First-principles data

Task: estimate the HSE06@PBE result for the (001) surface of MgInBr3 in Pnma (15.1 Å film).
Answer: calculated minimum direct energy gap 2.920 eV

Q: What does HSE06 give for ordered Hg<sub>0.2</sub>Zn<sub>0.8</sub>S<sub>0.6</sub>Se<sub>0.4</sub> in Imm2, orthorhombic?
A: The calculated minimum direct energy gap is 1.990 eV.

Task: estimate the r2SCAN+SOC result for rhombohedral BaBiO<sub>3</sub>.
Answer: calculated minimum direct energy gap 1.271 eV

Task: estimate the PBEsol result for a (001)-oriented Mg<sub>2</sub>C<sub>3</sub> surface in Pnnm, orthorhombic (7.4 Å thick layer).
Answer: calculated minimum direct energy gap 1.166 eV

Task: estimate the HLE17 result for a sheet of ordered Sb<sub>2</sub>S<sub>0.5</sub>Te<sub>2.5</sub> in Cm, monoclinic (3L).
Answer: calculated minimum direct energy gap 0.304 eV

Q: What does TM give for a (110)-oriented Cs<sub>3</sub>IrH<sub>6</sub> surface in Fm-3m, cubic (9.5 Å thick layer)?
A: The calculated minimum direct energy gap is 1.456 eV.

Q: What does HSE06 give for a (11-20)-oriented YTlSSe surface in P6<sub>3</sub>mc, hexagonal (6.0 Å thick layer)?
A: The calculated minimum direct energy gap is 2.548 eV.

Task: estimate the r²SCAN result for Tl<sub>2</sub>GeF<sub>6</sub> in P-3m1, trigonal.
Answer: calculated minimum direct energy gap 5.239 eV

Task: estimate the optB86b-vdW result for a sheet of AsS2 in C2 (3 layers).
Answer: calculated minimum direct energy gap 2.193 eV

Q: What does r²SCAN give for a (110) film of FeP<sub>4</sub> (~9 Å thick, outermost P replaced by Sb)?
A: The calculated minimum direct energy gap is 0.815 eV.

Task: estimate the LDA (VWN) result for a (110)-oriented fluorite-type BaF<sub>2</sub> surface (10.9 Å thick layer).
Answer: calculated minimum direct energy gap 5.782 eV
When bulk BaF2 (Fm-3m) is measured, the smallest direct gap is 11.0 eV (far-UV reflectance).

Q: What does optB88-vdW give for a (001)-oriented Ta<sub>2</sub>AlO<sub>6</sub> surface in P4<sub>2</sub>/mnm, tetragonal (17.9 Å thick layer)?
A: The calculated minimum direct energy gap is 1.008 eV.

Task: estimate the HSE06 result for the (11-20) surface of LiNbO2 in R3m (8.7 Å film).
Answer: calculated minimum direct energy gap 0.999 eV

Q: What does LDA give for a (100)-oriented ordered InP<sub>0.8</sub>Sb<sub>0.2</sub> surface in Imm2, orthorhombic (8.5 Å thick layer)?
A: The calculated minimum direct energy gap is 1.127 eV.

Task: estimate the HISS result for the (11-20) surface of Cd2Zn2S3Se in R3m (8.0 Å film).
Answer: calculated minimum direct energy gap 3.223 eV

Q: What does LDA give for a (010)-oriented Ba<sub>2</sub>BiNbO<sub>6</sub> surface in C2/m, monoclinic (9.0 Å thick layer)?
A: The calculated minimum direct energy gap is 0.857 eV.
In experiments on Ba2BiNbO6 (double perovskite, R-3), the smallest direct gap is 3.24 eV (film, UV-vis transmission and reflection).